- orthorhombic GaMg₂AgS₄ (No. 31): DFT-HSE06 volume 22 Å3/atom
- Hf2ZnN (P63/mmc): DFT-r2SCAN (remark: with most of the surface rearranged) weighted surface energy γ̄ (Wulff shape) 1.826 J m-2, area fraction of the dominant facet family in the Wulff shape 30 %, ECS flatness 1, elongation of the Wulff shape 1.18, sphericity of the Wulff shape 0.94, energy of formation of a 5 nm nanocrystal -0.814 eV per atom
- orthorhombic Bi₂CoHo₅ (No. 62): r²SCAN+rVV10 bulk modulus K 62 GPa
- triclinic PbCa₂Si₃O₉ (No. 2): r²SCAN+rVV10, averaged at 300 K mean hole effective mass m_h* 5.81 m_e
- rhombohedral Al₁₅CoSb₁₂As₄ (No. 160): r²SCAN+rVV10 ΔH_f -0.2 eV per atom
- cubic strontium hafnate (No. 221): evGW0 from r²SCAN smallest direct gap from eigenvalue self-consistent GW0 6.65 eV; vs experiment: SrHfO3 (Pnma): band gap = 6.1 eV (film, spectroscopic ellipsometry)
- trigonal Zn₂ScGe₂ (0001) (No. 164), slab: large: DFT-r2SCAN meta-GGA (r2SCAN) adsorption energy for *H -0.39 eV, meta-GGA (r2SCAN) adsorption energy for *Cl -0.86 eV, r2SCAN adsorption energy of H relative to that of Cl 0.46 eV
- hexagonal InCoZr (No. 189): r²SCAN+rVV10 (remark: the magnetic order is undecided) maximum local magnetic moment 1.33 Bohr magnetons, saturation magnetisation μ_0M_s 0.08 T, absolute value of the spin polarization at E_F 11 %, energy by which FM order is favored over the best competing order -58 meV per magnetic atom
- tetragonal AlInCu₂Te₄ (No. 82), Fe-on-Cu substitution (FeCu): the study of a defect (r²SCAN+rVV10, against HSE06's band edges) defect formation energy (DFE) with E_F at the center of the band gap, under defect-favoring growth conditions 0.73 eV
- CaMg7V8O16 (P-1): DFT-HSE06 maximum local magnetic moment 2.19 Bohr magnetons, saturation magnetisation μ_0M_s 0.00 T, energy by which FM order is favored over the best competing order -247 meV per magnetic atom
- cubic Pd₃NaB (No. 221): DFT-r2SCAN shear modulus 53 GPa, Young's modulus of elasticity 140 GPa
- trigonal Al₂Bi₂Te₅ (No. 164): rev-vdW-DF2 magnetic moment 0.0 μB/atom
- tetragonal SnZnLi₂S₄ (No. 82): DFT-r2SCAN density 3.17 g cm⁻³, energy above the convex hull of competing phases -22 meV/atom, cohesive energy 3.50 eV per atom; vs experiment: SnZnLi2S4 (phase not stated): density = 3.173 g/cm³ (calculated from X-ray cell)
- tetragonal BeZnTe₂ (112) (No. 115): DFT-r2SCAN IP 5.5 eV
- orthorhombic Ag₃Sb (100) (No. 59), slab: large: BEEF-vdW, on RPBE's structures BEEF-vdW adsorption energy of OOH 3.55 eV
- Ir4Al13 (C2/m), (20-1) surface: DFT-r2SCAN (remark: perhaps lowered by a distortion) surface energy γ 1.3 J m-2
- rhombohedral ordered ZnSe₀.₂₅S₀.₇₅ (No. 160), Zn interstitial (Znᵢ): r²SCAN, against HSE06's band edges depth of the donor charge transition level from the CBM 0.71 eV, ionisation energy of the defect's deepest level with respect to the closer band edge 0.71 eV
- monoclinic Pt₅B₂ (311) (No. 15): r²SCAN+rVV10 (remark: perhaps lowered by a distortion) surface energy γ 1.8 J m-2
- orthorhombic Sn₃In₂Ba₃ (No. 63): r²SCAN+rVV10, for its lowest face surface energy 0.41 J m-2, work function 2.44 eV
- tetragonal Pd₄SrSi₄ (110) (No. 87): DFT-r2SCAN surface energy γ 1.1 J m-2
- monoclinic ZnNi₃Y₄ (No. 6): DFT-r2SCAN magnetic moment 0.0 μB/atom
- rhombohedral Zn₇Ta₆ (11-26) (No. 166): DFT-r2SCAN surface energy γ 2.4 J m-2
- WC-type ruthenium monoboride (11-22): DFT-r2SCAN surface energy γ 2.9 J m-2
- orthorhombic Ta₂SrNaO₆ (No. 65): DFT-r2SCAN density 7.49 g cm⁻³, energy above the convex hull of competing phases 12 meV/atom, cohesive energy 6.62 eV per atom, total density of states (TDOS) at E_F 0.18 per eV per atom